Relaxed structures from a DFT study of Au on Mg's site in MgAl2O4 (Fd-3m)

They can include metastable forms and reference structures, such as a clean host or a free molecule. Learned potentials proposed many of the starting structures, and made any amorphous part.

A periodic cell (Al24AuMg11O48, charge +1, net moment 2 μB), relaxed in HSE06 with forces of up to 0.25 eV/Å left:
84
Lattice="-8.0847 -4.0424 4.0424 -4.0424 4.0424 8.0847 -4.0424 8.0847 -4.0424" pbc="T T T"
Al -4.03 6.04 -2.028
O -5.938 6.196 -1.915
O -9.965 3.926 -0.14
O -4.138 6.204 -0.122
O -5.933 7.996 -0.122
Al -2.099 2.02 -0.045
Al -8.025 4.065 0.006
Al -6.044 6.085 -0.005
O -3.958 1.901 0.103
O -6.147 4.172 0.102
O -7.957 5.968 0.125
Mg -7.071 1.016 0.998
Au -11.11 5.223 1.006
Mg -7.063 9.109 1.007
O -3.946 0.102 1.905
O -10.213 1.924 1.904
O -2.134 1.906 1.882
O -7.942 4.166 1.912
O -6.134 5.962 1.905
Al -2.068 0.01 2.006
Al -4.051 2.014 2.014
Al -6.043 4.036 2.016
O -8.2 -0.106 2.111
O -5.952 2.125 2.126
O -4.146 3.92 2.116
Al -7.997 6.077 2.056
O -8.174 7.989 2.137
O -12.256 3.926 2.152
O -9.853 6.177 2.264
Mg -5.057 -1.024 3.024
Mg -9.095 3.057 3.021
Mg -5.045 7.087 3.035
O -8.329 -1.921 3.788
O -10.006 -0.106 3.917
O -4.152 2.117 3.919
O -5.943 3.923 3.918
O -9.98 7.989 3.943
Al -8.104 0.041 4.013
Al -6.059 2.02 4.031
Al -4.04 4.026 4.019
O -8.143 6.201 3.974
Al -8.071 8.095 4.046
O -7.972 1.916 4.145
Al -12.111 4.065 4.092
Al -10.061 6.077 4.12
O -6.163 8.211 4.147
O -6.187 0.079 4.161
O -10.205 4.166 4.175
O -11.992 5.968 4.16
O -7.963 10.009 4.154
Mg -11.119 1.016 5.046
Mg -7.07 5.021 5.047
Mg -11.11 9.109 5.054
O -7.956 0.079 5.93
O -6.171 1.916 5.946
O -3.934 4.151 5.92
O -12.014 4.172 5.97
O -10.212 5.962 5.983
O -7.97 8.211 5.954
Al -6.037 0.044 6.08
Al -8.086 2.02 6.058
Al -10.101 4.036 6.074
Al -12.122 6.085 6.073
O -5.994 6.194 6.123
Al -6.064 8.09 6.053
O -9.991 2.125 6.164
O -8.199 3.923 6.174
O -14.031 6.196 6.178
O -12.238 7.996 6.184
Mg -9.093 -1.024 7.06
Mg -5.043 3.048 7.074
Mg -9.082 7.087 7.072
O -8.198 2.117 7.965
O -10.001 3.92 7.971
O -12.238 6.204 7.979
Al -10.103 2.014 8.065
Al -8.098 4.026 8.077
Al -14.144 6.04 8.087
O -10.211 0.102 8.171
O -12.014 1.901 8.159
O -6.197 4.15 8.182
Al -10.111 0.01 10.049
O -10.235 1.906 9.982
Al -12.162 2.02 10.018

A periodic cell (Al24AuMg11O48, charge +1), relaxed in DD-RSH-CAM with forces of up to 0.15 eV/Å left:
84
Lattice="-8.0847 -4.0424 4.0424 -4.0424 4.0424 8.0847 -4.0424 8.0847 -4.0424" pbc="T T T"
Al -4.023 6.093 -2.031
O -5.927 6.211 -1.915
O -9.967 4.006 -0.132
O -4.136 6.215 -0.13
O -5.941 7.994 -0.11
Al -2.124 1.996 -0.048
Al -8.052 4.075 0.001
Al -6.038 6.089 -0.007
O -3.967 1.895 0.101
O -6.153 4.18 0.107
O -7.946 5.97 0.135
Mg -7.079 1.009 0.992
Au -11.11 5.505 1.005
Mg -7.063 9.106 1.022
O -3.936 0.104 1.897
O -10.212 1.931 1.905
O -2.147 1.908 1.874
O -7.918 4.158 1.914
O -6.127 5.957 1.907
Al -2.036 0.019 2.012
Al -4.054 2.001 2.013
Al -6.039 4.03 2.009
O -8.202 -0.13 2.131
O -5.953 2.109 2.135
O -4.151 3.904 2.117
Al -7.97 6.054 2.057
O -8.196 7.965 2.14
Al -10.064 8.151 2.052
O -12.25 4.004 2.15
O -9.821 6.038 2.295
Mg -5.036 -1.035 3.008
Mg -9.098 3.073 3.019
Mg -5.046 7.101 3.031
O -8.36 -2.061 3.756
O -9.985 -0.13 3.915
O -4.163 2.106 3.918
O -5.941 3.912 3.915
O -9.977 7.965 3.921
Al -8.118 0.065 3.998
Al -6.056 2.029 4.027
Al -4.037 4.017 4.015
O -8.144 6.208 3.973
Al -12.116 4.074 4.065
Al -10.06 6.054 4.147
Al -8.06 8.1 4.057
O -6.165 8.233 4.148
O -6.203 0.021 4.177
O -7.966 1.905 4.152
O -10.203 4.158 4.199
O -11.982 5.97 4.171
O -7.963 10.017 4.154
Mg -11.125 1.009 5.038
Mg -7.071 5.02 5.046
Mg -11.095 9.106 5.054
O -7.939 0.019 5.912
O -6.178 1.904 5.939
O -3.937 4.143 5.898
O -12.01 4.18 5.964
O -10.21 5.957 5.99
Al -6.075 8.095 6.041
O -7.968 8.233 5.952
Al -8.09 2.029 6.06
Al -10.108 4.03 6.078
Al -12.124 6.089 6.079
O -5.994 6.201 6.122
O -9.982 2.109 6.164
O -8.202 3.913 6.175
O -14.033 6.212 6.19
O -12.228 7.995 6.177
Mg -9.109 -1.036 7.081
Mg -5.04 3.063 7.077
Mg -9.086 7.101 7.071
O -8.198 2.105 7.953
O -9.999 3.904 7.965
O -12.247 6.215 7.981
O -12.015 1.895 8.15
Al -10.104 2.001 8.063
Al -8.102 4.017 8.08
Al -14.148 6.093 8.094
O -10.219 0.104 8.18
O -6.219 4.142 8.179
O -10.243 1.908 9.969
Al -12.165 1.997 9.992
Al -10.105 0.019 10.08

A periodic cell (Al24AuMg11O48, charge +1), relaxed in DD-RSH-CAM with forces of up to 0.28 eV/Å left:
84
Lattice="-8.0847 -4.0424 4.0424 -4.0424 4.0424 8.0847 -4.0424 8.0847 -4.0424" pbc="T T T"
Al -4.025 6.066 -2.029
O -5.926 6.21 -1.917
O -9.961 3.979 -0.139
O -4.135 6.215 -0.13
O -5.937 7.997 -0.114
Al -2.111 1.999 -0.048
Al -8.034 4.072 0.001
Al -6.039 6.091 -0.007
O -3.959 1.898 0.103
O -6.145 4.182 0.104
O -7.945 5.964 0.128
Mg -7.077 1.01 1
Au -11.111 5.417 1.006
Mg -7.069 9.107 1.018
O -3.944 0.106 1.899
O -10.216 1.928 1.901
O -2.146 1.9 1.879
O -7.917 4.157 1.907
O -6.134 5.961 1.904
Al -2.056 0.016 2.011
Al -4.053 2.007 2.012
Al -6.038 4.034 2.01
O -8.202 -0.124 2.133
O -5.95 2.118 2.131
O -4.151 3.911 2.118
Al -7.984 6.057 2.057
O -8.197 7.971 2.14
O -12.256 3.979 2.155
O -9.821 6.054 2.296
Mg -5.048 -1.03 3.016
Mg -9.1 3.076 3.017
Mg -5.047 7.093 3.035
O -8.361 -2.045 3.756
O -9.984 -0.124 3.915
O -4.161 2.113 3.915
O -5.941 3.916 3.915
O -9.976 7.971 3.92
Al -8.11 0.066 4.007
Al -6.056 2.033 4.026
Al -4.037 4.021 4.016
O -8.141 6.209 3.976
O -7.968 1.914 4.149
Al -12.116 4.072 4.083
Al -10.059 6.057 4.133
Al -8.063 8.093 4.054
O -6.166 8.227 4.15
O -6.196 0.048 4.17
O -10.21 4.157 4.2
O -11.989 5.964 4.172
O -7.958 10.014 4.159
Mg -11.117 1.01 5.04
Mg -7.07 5.024 5.047
Mg -11.098 9.107 5.047
O -7.947 0.047 5.92
O -6.177 1.913 5.94
O -3.932 4.14 5.897
O -12.012 4.182 5.972
O -10.213 5.961 5.983
Al -6.071 8.088 6.045
O -7.967 8.227 5.951
Al -6.032 0.067 6.085
Al -8.09 2.034 6.06
Al -10.106 4.034 6.079
Al -12.123 6.091 6.078
O -5.996 6.202 6.12
O -9.985 2.118 6.167
O -8.202 3.916 6.176
O -14.034 6.21 6.191
O -12.231 7.997 6.18
Mg -9.1 -1.03 7.069
Mg -5.038 3.064 7.078
Mg -9.081 7.093 7.07
O -8.201 2.113 7.956
O -9.999 3.911 7.966
O -12.247 6.215 7.982
Al -10.105 2.007 8.064
Al -8.101 4.021 8.079
Al -14.146 6.066 8.091
O -10.217 0.106 8.173
O -12.014 1.898 8.157
O -6.22 4.14 8.185
O -10.238 1.9 9.97
Al -12.165 1.999 10.006
Al -10.106 0.016 10.061

A periodic cell (Al24AuMg11O48, charge +2, atomic moments summing to 0.9 μB), relaxed in r2SCAN with forces of up to 0.36 eV/Å left:
84
Lattice="-8.0847 -4.0424 4.0424 -4.0424 4.0424 8.0847 -4.0424 8.0847 -4.0424" pbc="T T T"
Al -4.028 6.058 -2.019
O -5.934 6.21 -1.915
Al -2.128 1.992 -0.058
O -4.13 6.222 -0.117
O -5.929 8.007 -0.115
O -10.067 4.075 -0.033
Al -8.053 4.097 0.039
Al -6.037 6.085 0.004
O -3.981 1.896 0.102
O -6.153 4.181 0.107
O -7.947 5.986 0.149
Mg -7.088 1.023 0.975
Au -11.097 5.582 0.98
Mg -7.053 9.116 1.031
O -3.954 0.082 1.893
O -10.219 1.935 1.928
O -2.163 1.885 1.866
O -7.915 4.146 1.944
O -6.11 5.955 1.923
Al -2.07 0.01 1.995
Al -4.063 1.993 2.01
Al -6.036 4.016 2.012
Al -10.016 8.075 2.037
O -8.203 -0.124 2.086
O -5.965 2.101 2.125
O -4.148 3.897 2.112
Al -7.946 6.052 2.076
O -8.162 7.977 2.149
O -12.252 3.974 2.155
O -9.769 6.034 2.314
Mg -5.038 -1.053 2.998
Mg -9.101 3.059 3.044
Mg -5.056 7.102 3.051
O -8.367 -2.068 3.687
O -9.985 -0.142 3.926
Al -8.101 -0.016 3.938
O -4.156 2.091 3.923
O -5.96 3.879 3.933
O -9.998 7.964 3.927
Al -6.055 1.98 4.016
Al -4.039 3.997 4.003
O -8.14 6.218 3.99
O -6.154 0.071 4.124
Al -12.11 4.076 4.109
Al -8.07 8.106 4.068
O -8.008 1.832 4.213
O -10.205 4.16 4.217
O -11.998 5.967 4.21
Al -10.066 6.065 4.164
O -6.17 8.238 4.154
O -7.985 10.02 4.165
Mg -11.115 1 5.04
Mg -7.055 5.04 5.024
Mg -11.111 9.102 5.056
O -7.789 -0.613 5.759
O -3.952 4.118 5.882
O -6.247 1.833 5.972
Al -8.083 2.209 6.043
O -12.032 4.189 6.001
O -10.234 5.98 6.021
Al -6.078 8.098 6.048
O -7.98 8.222 5.968
O -9.958 2.108 6.147
Al -10.138 4.061 6.097
Al -12.143 6.114 6.111
O -6.002 6.207 6.103
O -8.21 3.999 6.172
O -14.059 6.241 6.224
O -12.273 8.038 6.222
Mg -9.138 -1.126 7.097
Mg -5.058 3.038 7.064
Mg -9.087 7.101 7.083
O -8.191 2.093 7.917
Al -10.101 1.987 8.048
O -10.011 3.901 7.967
O -12.286 6.255 8.015
O -12.016 1.877 8.116
Al -8.118 4.038 8.095
Al -14.177 6.091 8.123
O -10.2 0.086 8.158
O -6.227 4.126 8.163
O -10.251 1.907 9.958
Al -12.176 1.987 9.952
Al -10.136 0.032 10.073
